{"formula": "MoSeTe", "sg": "R3m, No. 160", "case": "+1.2% biaxial strain in the (0001) plane", "xc": "PBE+D3(BJ)", "remark": "without LO-TO splitting", "ω_max(Γ) [cm⁻¹]": 315}
{"formula": "YScInN3", "sg": "P3m1", "xc": "DFT (PBE)", "remark": "without LO-TO splitting", "ω_max(Γ) [cm⁻¹]": 574}
{"formula": "CGePb2", "sg": "R3m, No. 160", "xc": "PET-OMAD-S (machine-learned potential)", "remark": "without LO-TO splitting", "ω_max(Γ) [cm⁻¹]": 442}
{"formula": "Sn5Sb", "sg": "Cm", "xc": "PET-OMAD-S (machine-learned potential)", "remark": "without LO-TO splitting", "ω_max(Γ) [cm⁻¹]": 131}
{"formula": "C2SiTi", "sg": "R3m, No. 160", "case": "+1.5% biaxial strain in the (0001) plane, other dimensions held", "xc": "PET-OMat-S+D3(BJ) (machine-learned potential)", "remark": "without LO-TO splitting", "ω_max(Γ) [cm⁻¹]": 733}
{"formula": "Cd5S3Se2", "sg": "R3m, No. 160", "case": "-1% biaxial strain in the (0001) plane", "xc": "r2SCAN meta-GGA", "remark": "without LO-TO splitting", "ω_max(Γ) [cm⁻¹]": 295}
{"formula": "Al3LaPt", "sg": "I4mm, No. 107", "xc": "r2SCAN meta-GGA", "remark": "without LO-TO splitting", "ω_max(Γ) [cm⁻¹]": 332}
{"formula": "AlAs2In5P4", "sg": "P3m1, No. 156", "xc": "GFN1-xTB (tight binding)", "remark": "without LO-TO splitting", "ω_max(Γ) [cm⁻¹]": 408}
{"formula": "HfS4Zr", "sg": "P-3m1, No. 164", "case": "+1.5% biaxial strain in the (0001) plane", "xc": "DFT-LDA", "remark": "without LO-TO splitting", "ω_max(Γ) [cm⁻¹]": 339}
{"formula": "Br2Cd", "sg": "R-3m, No. 166", "case": "on the lattice of CdCl2", "xc": "PBE+D3(BJ)", "remark": "without LO-TO splitting", "ω_max(Γ) [cm⁻¹]": 175}
{"formula": "FeNi2Pt", "sg": "Pmmm, No. 47", "xc": "SevenNet-l3i5 (machine-learned potential)", "remark": "without LO-TO splitting", "ω_max(Γ) [cm⁻¹]": 221}
{"formula": "SnBiBr", "sg": "P3m1", "xc": "rVV10", "remark": "without LO-TO splitting", "ω_max(Γ) [cm⁻¹]": 125}
{"formula": "FeNi2", "sg": "I4/mmm, No. 139", "case": "on the lattice of PtNi2", "xc": "PET-OMat-S (machine-learned potential)", "remark": "without LO-TO splitting", "ω_max(Γ) [cm⁻¹]": 228}
{"formula": "CdZnIn4O8", "sg": "F-43m", "xc": "MACE-MPA-0 (machine-learned potential)", "remark": "without LO-TO splitting", "ω_max(Γ) [cm⁻¹]": 596}
{"formula": "InAlSb2", "sg": "P-4m2", "case": "at 2 GPa", "xc": "DFT-LDA", "remark": "without LO-TO splitting", "ω_max(Γ) [cm⁻¹]": 328}
{"formula": "InP", "sg": "I4/mcm, No. 140", "xc": "DFT (PBEsol)", "remark": "without LO-TO splitting", "ω_max(Γ) [cm⁻¹]": 287, "measured": "InP (zinc blende, F-43m): highest zone-centre phonon = 302 cm⁻¹ (confocal micro-Raman)"}